DFT results

When NbTiMo2Si8 (space group Pm) is calculated with r2SCAN, the atomic volume is 14.1 Å3/atom. When YCoAs (space group P63/mmc) is calculated with PBE, the total magnetic moment per atom is 0.00 Bohr magnetons per atom. When AlGa5N6 (space group Cm) is calculated with GFN1-xTB (tight binding), the atomic volume is 12.9 Å3/atom. When an isolated sheet of SnGePCl (biaxially strained in plane by +2.25%) is calculated with HSE03, the computed minimum direct energy gap is 1.621 eV. We ran PBE on CdNiSe2 (space group R3m) (+1.6% (0001) biaxial strain) and found that its lattice constant a is 4.144 Å, its lattice constant c is 19.78 Å, its crystal density is 5.573 g/cm^3, its nearest-neighbor distance averaged over all atoms is 2.449 Å, its d_min(Ni–first shell) is 2.360 Å and its longest center-to-vertex distance in the Ni coordination polyhedron is 2.434 Å. When PbMgZr2O6 (space group R3m) is calculated with SevenNet-0 (machine-learned potential), the heat of formation is -2.59 eV atom⁻¹. We ran PBE on CoAuSn8 (space group C222) (on the lattice of PdAuSn8) and found that its density of electronic states g(E) within roughly 0.2 eV on either side of the Fermi level is 0.399 states/eV per atom. When silicon nitride (Si3N4) (space group Fd-3m) (lattice fixed to that of Ge3N4) is calculated with PBE0@PBE, the computed minimum direct energy gap is 4.578 eV. Experiment gives unstrained Si3N4 (cubic spinel, Fd-3m) a band gap of 4.8 eV (powder, soft X-ray absorption and emission spectroscopy). We ran PBE on Sn3GeSi2N8 (space group Pm) (remark: doubtful) and found that its harmonic mean of the directional hole effective masses is 1.579 m0. When MoCo2Al (space group P4/mmm) is calculated with LDA (remark: doubtful), the total magnetic moment per atom is 0.00 Bohr magnetons per atom. When TiGe (space group F-43m) is calculated with MACE-MPA-0 (machine-learned potential) (remark: doubtful: the cell is unstable against strain in DFT), the single-crystal elastic constant C11 is 46.39 GPa, the single-crystal elastic constant C12 is 52.84 GPa and the single-crystal elastic constant C44 is -12.16 GPa. We ran PBE+D3(BJ) on CdCl2-type CdBr2 (space group R-3m) and found that its static relative permittivity is 8.1. Measurements on CdBr2 (R-3m) find a static permittivity of 8.6 (C19).